Computed values

## Pd2GaSb (space group P21/c), 121Sb Mössbauer spectrum
DFT-r2SCAN results
Sb isomer shift relative to InSb: -0.65 mm/s
quadrupolar coupling constant at the Sb nucleus: 4.21 mm/s
electric field gradient Vzz at Sb: -9.59 ×10²¹ V/m²
quadrupole asymmetry parameter for antimony: 0.50

## LaEuPd4P4 (space group P4/mmm)
DFT-r2SCAN results
shortest P–P distance: 2.21 Å
minimum palladium–phosphorus bond distance d_min: 2.49 Å
minimum europium–phosphorus bond distance d_min: 3.17 Å
minimum lanthanum–phosphorus bond distance d_min: 3.17 Å

## orthorhombic gadolinium(III) telluride (space group Pnma)
r2SCAN+rVV10 results
elastic tensor component C44: 36.2 GPa
elastic tensor component C55: 28.6 GPa
elastic tensor component C66: 32.7 GPa

## monoclinic Sr3Ga4Ge4 (space group C2/m)
DFT-r2SCAN results
real relative permittivity (n² − k²) at 633 nm: 8.4
imaginary part of the dielectric function at 633 nm: 18

## orthorhombic BaAu5Si2 (space group Immm)
DFT-r2SCAN results
density ρ: 11.9 g/cm³

## PaSBr3 (space group C2/m)
r2SCAN+rVV10 results
E_f: -1.58 eV per atom

## MnRh12Ir3 (space group P4/mmm)
DFT-r2SCAN results
maximum integrated spin magnetization within an atomic sphere: 3.77 Bohr magnetons

## rhombohedral Rb2Mo9S11 (space group R-3c)
DFT-r2SCAN results
⟨ε2^inter⟩ (800–2500 nm): 5.6

## tetragonal Ca2Sc2Pb2O (space group I4/mmm)
DFT-r2SCAN results
atomic volume: 23.5 Å^3/atom

## tetragonal Sc3Pt2Au (space group P4/mmm)
DFT-r2SCAN results
elastic tensor component C11: 182 GPa
elastic tensor component C12: 120 GPa
elastic tensor component C13: 112 GPa
elastic tensor component C33: 188 GPa
elastic tensor component C44: 51.4 GPa
elastic tensor component C66: 49.5 GPa

## monoclinic Sr2ZnGeN (space group P21/m)
DFT-r2SCAN results
Sr 4d partial density of states at the Fermi level per eV per Sr atom: 0.21
Zn 3d partial density of states at the Fermi level per eV per Zn atom: 0.033
Ge 4s partial density of states at the Fermi level per eV per Ge atom: 0.017
Ge 4p partial density of states at the Fermi level per eV per Ge atom: 1.15
N 2p partial density of states at the Fermi level per eV per N atom: 0.21

## trigonal RbInCrBr6 (space group P312)
r2SCAN+U+rVV10 results
energy separation to the next valence band of the same spin: 2.28 eV

## (C6H8N4)I2 (space group C2/m)
r2SCAN+rVV10 results
ΔE_hull: 240 meV per atom
cohesive energy per atom: 4.42 eV per atom
density ρ: 2.62 g/cm³
ΔEf with SOC: -0.062 eV per atom

## orthorhombic Sn2TeS (space group Pmc21)
r2SCAN+rVV10 results
effective mass of electrons along the crystallographic b axis: 0.18 m_e
conduction-band effective mass along a: 0.26 m_e
electron mass parallel to the c-axis: 0.52 m_e

## monoclinic Co2Ni8Ge (space group C2/m)
DFT-HSE06 results
calculated band gap Eg: 0.00 eV

## trigonal BaY2Se3 (space group P-3m1)
r2SCAN+rVV10 results
calculated band gap Eg: 0.00 eV

## Li2CuO2 (space group C2/m)
DFT-HSE06 results
largest magnitude of the magnetisation integrated over one Cu-centred atomic sphere: 0.70 Bohr magnetons
largest magnitude of the magnetisation integrated over one O-centred atomic sphere: 0.15 Bohr magnetons
experiment: Li2CuO2 (Immm): ordered moment 0.96 μB (for Cu, with the whole moment ascribed to copper, at 1.5 K, by neutron diffraction, on a powder); Li2CuO2 (orthorhombic Immm): ordered moment 0.11 μB (single crystal, for O, 2 K, single-crystal neutron diffraction)

## Sc5TiN6 (space group C2/m)
DFT-r2SCAN results
modulus of elasticity in shear: 178 GPa
modulus of elasticity: 423 GPa
Poisson's coefficient ν: 0.19
density ρ: 4.50 g/cm³
K: 227 GPa
A^U: 0.01

## orthorhombic LaRuGe2 (space group Pnma)
DFT-r2SCAN results
⟨V_Bader⟩(La): 21.9 Å3
⟨V_Bader⟩(Ru): 19.5 Å3
⟨V_Bader⟩(Ge): 20.4 Å3

## PbTiO3-type Bi2ZnVO6
r2SCAN+U results
me* (∥ ab): 0.39 m_e
electron mass parallel to the c-axis: 0.47 m_e

## rhombohedral Rb2Zn3RuF12 (space group R-3m)
DFT-r2SCAN results
magnetic moment: 0.11 Bohr magnetons per atom

## orthorhombic LiSrPu2N4 (space group Cmcm)
DFT-r2SCAN results
electronic DOS at the Fermi energy: 0.20 per eV per atom

## tetragonal BaMgZnSi2 (space group I-4m2)
DFT-r2SCAN results
abs. cross section per particle volume (small sphere in water, 400–700 nm): 10 μm²/μm³
abs. cross section per particle volume (small sphere in water, 700–1350 nm): 3.7 μm²/μm³

## monoclinic Ba3CrZr2O9 (space group C2/m)
r2SCAN+U results
K/G: 1.59
speed of longitudinal sound waves: 6.93 km s⁻¹
transverse elastic wave velocity vt: 4.06 km s⁻¹
average acoustic velocity: 4.50 km s⁻¹
Debye temperature TD: 558 K
amorphous limit of the lattice thermal conductivity: 1.5 W m⁻¹ K⁻¹

## La6Ir2O (space group P21/c)
DFT-r2SCAN results
La 5d partial density of states at the Fermi level per eV per La atom: 0.79
La 4f partial density of states at the Fermi level per eV per La atom: 0.082
Ir 5d partial density of states at the Fermi level per eV per Ir atom: 0.23
O 2p partial density of states at the Fermi level per eV per O atom: 0.049

## monoclinic Na5RuO5 (space group C2/m)
r2SCAN shifted to the HSE06 gap results
static refractive index n(0): 2.15
electronic dielectric constant: 4.61
index of refraction at 589 nm: 2.40
optical birefringence (λ → ∞): 0.176
birefringence value (Δn) at λ = 589 nm: 0.341
direct absorption onset at α = 1 μm⁻¹: 2.56 eV

## tetragonal Ti2FeRh (space group P4/mmm)
DFT-r2SCAN results
CIE L*: 76
redness (a*): 2
CIELAB b*: 2
chroma C*: 3

## hexagonal NdCuAl (space group P-62m)
DFT-r2SCAN results
bare Drude plasma energy: 2.74 eV
smallest eigenvalue of the unscreened plasma frequency tensor: 2.38 eV
lowest-energy plasmon: 13.60 eV
percentage of solar radiation absorbed by an opaque slab: 43 %
T_lum (film thickness 10 nm): 22 %
spectral extent of optical hyperbolicity: 0.00 eV

## monoclinic Ag2GaS3 (space group Cc)
DFT-r2SCAN results
EF-referenced center of mass of the occupied S 3p partial DOS: -2.97 eV

## tetragonal Y2PSe (space group I41/amd)
DFT-r2SCAN results
bare Drude plasma energy: 4.61 eV
smallest eigenvalue of the unscreened plasma frequency tensor: 3.85 eV
lowest-energy plasmon: 1.77 eV
spectral width of the transmission window above the plasmon: 0.44 eV
percentage of solar radiation absorbed by an opaque slab: 51 %
T_lum (film thickness 10 nm): 79 %

## D024 DyAl3
DFT-r2SCAN results
shortest Al–Al distance: 2.74 Å
minimum dysprosium–aluminum bond distance d_min: 2.96 Å

## monoclinic C6H4LiNO3 (space group C2/c)
r2SCAN+rVV10 results
minimum carbon–hydrogen bond distance d_min: 1.08 Å
minimum carbon–oxygen bond distance d_min: 1.25 Å
minimum oxygen–nitrogen bond distance d_min: 1.30 Å
shortest C–C distance: 1.38 Å
minimum lithium–oxygen bond distance d_min: 1.89 Å